DFT results

Experimentally, MoSSe (Janus 2H-type monolayer, P3m1) has a highest zone-centre phonon of 441 cm⁻¹ (monolayer, 298 K, Raman). We ran PBE+D3(BJ) on bulk Janus 3R-MoSSe ((0001) biaxial strain, ε = -2%) (remark: without LO-TO splitting) and found that its ω_max(Γ) is 442 cm-1.